DFT results

formula & space group & case & functional & result & experiment \\
\hline
NiBaO2 & #63 & (100) in-plane biaxial strain of +1.6% & LDA & calculated direct band gap 0.418 eV & - \\
ordered SnSe0.5Te0.5 & - & isolated sheet, in-plane εxx = εyy = +1.2% & r²SCAN & calculated direct band gap 0.878 eV & - \\
SnGe3Se2Te2 & #160 & - & HSE & calculated direct band gap 0.752 eV & - \\
AlY3La4O12 & #2 & (100) in-plane biaxial strain of +2.4% & HSEsol & calculated direct band gap 5.796 eV & - \\
SrNaSb & #194 & ε_[1-100] = +1%, uniaxial & TPSSh & calculated direct band gap 0.327 eV; E(ε) − E(0) 0.123 meV atom⁻¹; σ_uniaxial (tensile > 0) 0.147 GPa & - \\
NbSeSH & R3m & -3% uniaxial strain along [11-20] & LDA & calculated direct band gap 2.059 eV & - \\
Nb2Mg4O9 & #176 & - & evGW0@PBEsol & calculated direct band gap 6.533 eV & - \\
Bi4RuI2 & #87 & - & LDA & calculated direct band gap 0.441 eV & - \\
Zn3Mg2Te2O3 & #1 & - & HSE & calculated direct band gap 1.709 eV; directionally averaged hole effective mass (harmonic mean) 1.137 m0 & - \\
Sn2Ge2SeTe3 & #8 & strained +3% in shear between [010] and [001] & HSE06@PBE & calculated direct band gap 0.744 eV & - \\
ZnHfN2 & P3m1 & - & B3PW91 & calculated direct band gap 4.096 eV & - \\
ordered Al0.25In0.75Br3 & #5 & - & HSE06+D3 & calculated direct band gap 4.034 eV & - \\
AlTeF & #2 & - & HSE06+D3(BJ) & calculated direct band gap 2.988 eV & - \\
ordered Hg0.75Mg0.25S & #38 & - & HSE & calculated direct band gap 1.123 eV & - \\
CuBC4N4 & #215 & - & GGA-PBEsol & calculated direct band gap 3.421 eV & - \\
C22H10Cl4N2 & #2 & under 6 GPa pressure & HSE06+D3 & calculated direct band gap 1.997 eV & - \\
galena (PbS) & - & - & GGA-PBEsol & calculated direct band gap 0.195 eV & smallest direct gap 0.41 eV (rocksalt, 300 K) \\
Al4PAsSb2 & Cm & - & GW (G₀W₀@r2SCAN) & calculated direct band gap 1.797 eV & - \\
Cs2TaSBr5 & I4mm & - & evGW@r2SCAN & calculated direct band gap 4.988 eV & - \\
C4H4N8O2 & #14 & under 3 GPa pressure & N12-SX & calculated direct band gap 3.341 eV & - \\
ScGaN2 & R-3m & - & HSE & calculated direct band gap 4.149 eV & - \\
Y2CuPSe2 & #119 & - & rMGGAC & calculated direct band gap 1.325 eV & - \\
ordered WSe0.25Te1.75 & #6 & uniaxial [100] strain of +2.4%, laterally clamped & HSE06@PBE & calculated direct band gap 1.116 eV & - \\
Ba2GeSe4 & P21/m & - & TASK & calculated direct band gap 2.644 eV & - \\
Sr2NaKCl6 & #146 & (10-10) in-plane biaxial strain of -2.4% & LC-ωPBE & calculated direct band gap 12.00 eV & - \\
Au2TlKI4 & #23 & - & r²SCAN & calculated direct band gap 2.906 eV & - \\
Pb6Sr2RaAs6 & #162 & - & HSE & calculated direct band gap 0.732 eV & - \\
SnBa2Te3 & #15 & (001) in-plane biaxial strain of +1.5% & HSE & calculated direct band gap 2.360 eV; E(ε) − E(0) 3.014 meV atom⁻¹; avg. in-plane stress (+ = tension) 0.817 GPa & - \\
Sn2Ru3Nb2 & #160 & - & mBJ & calculated direct band gap 0.675 eV & - \\
Ba2BiNbO6 & I4/m & on the lattice of Ba2TlNbO6 & HSE & calculated direct band gap 3.099 eV & Ba2BiNbO6 (double perovskite, R-3): smallest direct gap 3.24 eV (film, UV-vis transmission and reflection) \\
ordered WS0.5Se1.5 & #156 & - & r2SCAN+D3(BJ) & calculated direct band gap 1.337 eV & - \\
SnSc2ZnO6 & #146 & - & HSE & calculated direct band gap 4.790 eV; directionally averaged hole effective mass (harmonic mean) 1.938 m0 & - \\